Computed values

* orthorhombic SiZr [#65]: DFT (PBE) energy of formation -0.57 eV per atom [observed: SiZr (FeB type, Pnma): formation enthalpy -37 kcal/mol, or -0.802 eV/atom (298 K)]
* orthorhombic Br2Cr2ISb [#25]: r²SCAN+rVV10 (remark: doubtful: it includes the strain energy of another functional's geometry) energy of formation -0.66 eV per atom
* AuAlOSe [Pmm2]: PBE+D3(BJ) energy of formation -0.84 eV per atom
* tetragonal CSi6Sn [#111]: r2SCAN meta-GGA energy of formation 0.31 eV per atom
* 6H-SiC [P63mc], started as P63mc (form 2): DFT (PBEsol) (remark: doubtful: it includes the strain energy of another functional's geometry) energy of formation -0.27 eV per atom [observed: formation enthalpy -65.2 kJ/mol, or -0.338 eV/atom (6H, 298 K)]
* AgMo3 [R-3m]: DFT (PBE) energy of formation 0.58 eV per atom
* orthorhombic Ba3O9SnTi2 [#38]: DFT (PBE) energy of formation -2.81 eV per atom
* Sb2S2Te [I41md]: DFT-LDA (remark: doubtful: it includes the strain energy of another functional's geometry) energy of formation -0.07 eV per atom
* monoclinic MgSe2Te2Zn3 [#6]: DFT (PBEsol) energy of formation -0.61 eV per atom
* NaGaSe2 [I4/mcm]: MACE-MPA-0 (machine-learned potential) energy of formation -0.85 eV per atom
* orthorhombic HfN4Nb2Zr [#25]: PET-MAD-S 1.6 (machine-learned potential) energy of formation -1.66 eV per atom
* Au3Al [Pm-3m]: PET-OMAD-S (machine-learned potential) energy of formation -0.21 eV per atom
* monoclinic GeO6SiSn [#3]: DFT (PBE) energy of formation -1.87 eV per atom
* scheelite-type HfO4Si: SevenNet-0+D3(BJ) (machine-learned potential) energy of formation -3.25 eV per atom [observed: HfO4Si (I41/amd): formation enthalpy -2050 kJ/mol (powder, 298 K, drop solution calorimetry)]
* monoclinic PdRuSi2 [#4]: DFT-LDA (remark: doubtful: it includes the strain energy of another functional's geometry) energy of formation -0.64 eV per atom
* cubic CoPt [#221]: r2SCAN meta-GGA energy of formation -0.05 eV per atom [observed: CoPt (P4/mmm): formation enthalpy -25 kJ/mol (thermochemical compilation)]
* tetragonal NiTi [#123]: DFT-LDA energy of formation -0.38 eV per atom [observed: NiTi (phase not stated): formation enthalpy -66.53 kJ/mol, or -0.3448 eV/atom (298 K)]
* hexagonal Cr3Mn3Pt2 [#187]: DFT (PBE) (remark: doubtful: it includes the strain energy of another functional's geometry) energy of formation -0.06 eV per atom
* Zr3VS8 [P2/m]: r²SCAN+rVV10 (remark: doubtful: it includes the strain energy of another functional's geometry) energy of formation -1.61 eV per atom
* Ba3Fe2O5F2 [I4/mmm]: PBE+U energy of formation -2.83 eV per atom
* monoclinic ordered Sn0.125Si0.375Ge0.5 [#8]: DFT (PBE) energy of formation 0.08 eV per atom
* defect chalcopyrite CdGa2S4: DFT (PBE) energy of formation -0.70 eV per atom
* NaInClI [P4/mmm]: revPBE energy of formation -1.16 eV per atom
* orthorhombic LaNbO4 [#65]: SevenNet-l3i5 (machine-learned potential) energy of formation -2.86 eV per atom